DFT results

Within HSE06+D3(BJ), In7GaSe4S4 (space group P3m1) is found to have a calculated band gap Eg of 1.39 eV.
Within hybrid DFT (HSE06), Nb2MoO8 (space group Cmm2) (+3% biaxial strain in the (001) plane, other dimensions held) is found to have a calculated band gap Eg of 2.45 eV.
Within GW (G0W0@HSE06), Ag2Al2S3Te (space group C2) (ε = +1.6% along [001], all other strain components zero) is found to have a calculated band gap Eg of 3.00 eV.
Sn2WSe4Te2 (space group P3m1) was studied in TM, where its calculated band gap Eg equals 0.00 eV.
BeMg3Se2Te2 (space group Pmm2) was studied in hybrid DFT (HSE06), where its calculated band gap Eg equals 2.87 eV.
the Ag-Cu compound Ag5Cu2 (space group I4/mmm) was studied in hybrid DFT (HSE06), where its calculated band gap Eg equals 0.00 eV.
Bi2Ga2Te3S3 (space group Pm) was studied in sX-LDA, where its calculated band gap Eg equals 0.30 eV.
bcc SF6 (space group Im-3m) was studied in MGGAC, where its calculated band gap Eg equals 8.13 eV.
TiSn3S7Se (space group R3m) (ε_[0001] = -2%, uniaxial) was studied in hybrid DFT (HSE06), where its calculated band gap Eg equals 1.23 eV.
AgCuF6 (space group P312) (+1.2% shear strain between [1-100] and [0001]) was studied in rVV10, where its calculated band gap Eg equals 0.00 eV.
Within DFT (PBEsol), germanium dioxide (space group I4/m) is found to have a calculated band gap Eg of 2.88 eV. In experiments on GeO2 (rutile, P42/mnm), the band gap is 4.68 eV (10 K, optical absorption).
the tin copper sulfide Sn2Cu5S7 (space group C2) (ε_biax = +1.2% in the (100) plane) was studied in DFT (PBEsol), where its calculated band gap Eg equals 0.00 eV. As measured, Sn2Cu5S7 (C2) has an optical gap of 1.45 eV (film, direct, p-type, 5.3e20 cm-3 holes, Tauc plot).
MnFe (space group Cmmm) was studied in MS-B86bl (remark: doubtful), where its calculated band gap Eg equals 0.00 eV.
Within PBEsol+DMFT, the Mn-Rh-Ni compound MnRh5Ni2 (space group I4/mmm) is found to have a calculated band gap Eg of 0.00 eV.
Zn2Hg2SSe3 (space group P3m1) (in the Cd2Hg2SSe3 lattice) was studied in ωB97X, where its calculated band gap Eg equals 4.65 eV.
Within hybrid DFT (HSE06), the Sc-Ni-Cu-Al compound ScNiCuAl (space group P-3m1) is found to have a calculated band gap Eg of 0.00 eV.
Within DFT (r2SCAN), CaLaLiSSe2 (space group Cmcm) is found to have a calculated band gap Eg of 2.07 eV.
Within evGW0@r²SCAN, Cu2MoTe4 (space group I-42m) is found to have a calculated band gap Eg of 1.02 eV.
Within hybrid DFT (HSE06), Mg2TiO4 (space group Imma) (-1.6% biaxial strain in the (010) plane) is found to have a calculated band gap Eg of 5.13 eV.
Within hybrid DFT (HSE06), a free-standing 2D crystal of cadmium chloride is found to have a calculated band gap Eg of 5.17 eV.
NbVS2Se2 (space group P-3m1) (AFM stacking of FM (0001) layers) was studied in optB86b-vdW, where its calculated band gap Eg equals 0.00 eV.
the zirconium tin sulfide ZrSnS4 (space group P-4m2) (ε_[001] = -2%, uniaxial) was studied in SCAN0, where its calculated band gap Eg equals 2.74 eV.
the zirconium platinum iridium silicide Zr2PtIr3Si4 (space group P-4m2) was studied in hybrid DFT (HSE06), where its calculated band gap Eg equals 0.00 eV.
the Fe-Pt-Zn compound Fe2Pt5Zn (space group I4/mmm) was studied in optPBE-vdW, where its calculated band gap Eg equals 0.00 eV.